Computed values

formula, space group, case, method, remark, result, measured
GeSnO4, P21/c, -, PET-OMAD-S+D3(BJ) (machine-learned potential), -, "directionally averaged lattice thermal conductivity κL at 300 K 19.74 W m⁻¹ K⁻¹; mean phonon thermal conductivity κph at 300 K, excluding phonon-isotope scattering 20.52 W m⁻¹ K⁻¹", -
MgZn2O3, P3m1, -, PET-OMAD-S+D3(BJ) (machine-learned potential), -, "directionally averaged lattice thermal conductivity κL at 300 K 33.94 W m⁻¹ K⁻¹; 300 K lattice thermal conductivity (LTC) transverse to the c axis 37.53 W m⁻¹ K⁻¹; phonon thermal conductivity along the c-axis at 300 K 26.75 W m⁻¹ K⁻¹; mean phonon thermal conductivity κph at 300 K, excluding phonon-isotope scattering 36.68 W m⁻¹ K⁻¹", -
MgZn3Te4, P3m1, -, PET-OMat-S (machine-learned potential), -, "directionally averaged lattice thermal conductivity κL at 300 K 9.165 W m⁻¹ K⁻¹; 300 K lattice thermal conductivity (LTC) transverse to the c axis 9.935 W m⁻¹ K⁻¹; phonon thermal conductivity along the c-axis at 300 K 7.626 W m⁻¹ K⁻¹; mean phonon thermal conductivity κph at 300 K, excluding phonon-isotope scattering 9.426 W m⁻¹ K⁻¹", -
delafossite InCuO2, R-3m, -, DFT (r2SCAN), -, "directionally averaged lattice thermal conductivity κL at 300 K 32.66 W m⁻¹ K⁻¹; 300 K lattice thermal conductivity (LTC) transverse to the c axis 29.06 W m⁻¹ K⁻¹; phonon thermal conductivity along the c-axis at 300 K 39.87 W m⁻¹ K⁻¹; mean phonon thermal conductivity κph at 300 K, excluding phonon-isotope scattering 33.57 W m⁻¹ K⁻¹", -
Be3HgS4, P-43m, -, DFT (r2SCAN), -, "directionally averaged lattice thermal conductivity κL at 300 K 10.25 W m⁻¹ K⁻¹; mean phonon thermal conductivity κph at 300 K, excluding phonon-isotope scattering 10.40 W m⁻¹ K⁻¹", -
Ag2InGaS4, I-4, -, PET-MAD-S 1.6 (machine-learned potential), -, "directionally averaged lattice thermal conductivity κL at 300 K 0.754 W m⁻¹ K⁻¹; 300 K lattice thermal conductivity (LTC) transverse to the c axis 0.799 W m⁻¹ K⁻¹; phonon thermal conductivity along the c-axis at 300 K 0.665 W m⁻¹ K⁻¹; mean phonon thermal conductivity κph at 300 K, excluding phonon-isotope scattering 0.757 W m⁻¹ K⁻¹", -
rock salt MgSe, -, -2.25% axial strain in the [111] direction, DFT (r2SCAN), -, "directionally averaged lattice thermal conductivity κL at 300 K 11.47 W m⁻¹ K⁻¹; 300 K lattice thermal conductivity (LTC) transverse to the c axis 11.12 W m⁻¹ K⁻¹; phonon thermal conductivity along the c-axis at 300 K 12.17 W m⁻¹ K⁻¹; mean phonon thermal conductivity κph at 300 K, excluding phonon-isotope scattering 11.87 W m⁻¹ K⁻¹", -
InSBr, P3m1, -, PET-OMat-S+D3(BJ) (machine-learned potential), -, "directionally averaged lattice thermal conductivity κL at 300 K 1.414 W m⁻¹ K⁻¹; 300 K lattice thermal conductivity (LTC) transverse to the c axis 1.877 W m⁻¹ K⁻¹; phonon thermal conductivity along the c-axis at 300 K 0.490 W m⁻¹ K⁻¹; mean phonon thermal conductivity κph at 300 K, excluding phonon-isotope scattering 1.423 W m⁻¹ K⁻¹", -
Zn3Cd3SeTe5, P3m1, -, DFT (r2SCAN), doubtful, "directionally averaged lattice thermal conductivity κL at 300 K 2.488 W m⁻¹ K⁻¹; phonon thermal conductivity along the c-axis at 300 K 2.304 W m⁻¹ K⁻¹; mean phonon thermal conductivity κph at 300 K, excluding phonon-isotope scattering 2.520 W m⁻¹ K⁻¹", -
MgO, P42/mnm, -1% axial strain in the [110] direction, PET-OMAD-S (machine-learned potential), -, "directionally averaged lattice thermal conductivity κL at 300 K 64.26 W m⁻¹ K⁻¹; 300 K lattice thermal conductivity (LTC) transverse to the c axis 57.52 W m⁻¹ K⁻¹; phonon thermal conductivity along the c-axis at 300 K 77.73 W m⁻¹ K⁻¹; mean phonon thermal conductivity κph at 300 K, excluding phonon-isotope scattering 69.28 W m⁻¹ K⁻¹", "unstrained MgO (Fm-3m): thermal conductivity = 36 W/(m K) (filler material), thermal conductivity = 53 W/(m K) (300 K, time-domain thermoreflectance); unstrained MgO (cubic, Fm-3m): thermal conductivity = 36 W/(m K)"
Al2PSb, R3m, at a pressure of 3 GPa, PET-MAD-S 1.6+D3(BJ) (machine-learned potential), -, "directionally averaged lattice thermal conductivity κL at 300 K 33.38 W m⁻¹ K⁻¹; 300 K lattice thermal conductivity (LTC) transverse to the c axis 35.62 W m⁻¹ K⁻¹; phonon thermal conductivity along the c-axis at 300 K 28.90 W m⁻¹ K⁻¹; mean phonon thermal conductivity κph at 300 K, excluding phonon-isotope scattering 33.89 W m⁻¹ K⁻¹", -
SiSSe, Cmmm, at a pressure of 2 GPa, r2SCAN+D3(BJ), doubtful, "directionally averaged lattice thermal conductivity κL at 300 K 10.47 W m⁻¹ K⁻¹; mean phonon thermal conductivity κph at 300 K, excluding phonon-isotope scattering 11.11 W m⁻¹ K⁻¹", -
zinc-blende GaSb, F-43m, -1.5% biaxial strain in the (110) plane, PET-OMat-S+D3(BJ) (machine-learned potential), -, "directionally averaged lattice thermal conductivity κL at 300 K 25.62 W m⁻¹ K⁻¹; mean phonon thermal conductivity κph at 300 K, excluding phonon-isotope scattering 26.35 W m⁻¹ K⁻¹", unstrained GaSb (F-43m): thermal conductivity = 32 W/(m K)
CdBeZn2S4, R3m, -, DFT (r2SCAN), doubtful, "directionally averaged lattice thermal conductivity κL at 300 K 6.645 W m⁻¹ K⁻¹; phonon thermal conductivity along the c-axis at 300 K 4.451 W m⁻¹ K⁻¹; mean phonon thermal conductivity κph at 300 K, excluding phonon-isotope scattering 6.939 W m⁻¹ K⁻¹", -
Mg2TeSe, Pmc21, -, DFT (r2SCAN), -, "directionally averaged lattice thermal conductivity κL at 300 K 11.03 W m⁻¹ K⁻¹; mean phonon thermal conductivity κph at 300 K, excluding phonon-isotope scattering 11.69 W m⁻¹ K⁻¹", -
VRuAs, F-43m, -, PET-MAD-S 1.6 (machine-learned potential), -, "directionally averaged lattice thermal conductivity κL at 300 K 22.20 W m⁻¹ K⁻¹; mean phonon thermal conductivity κph at 300 K, excluding phonon-isotope scattering 22.79 W m⁻¹ K⁻¹", -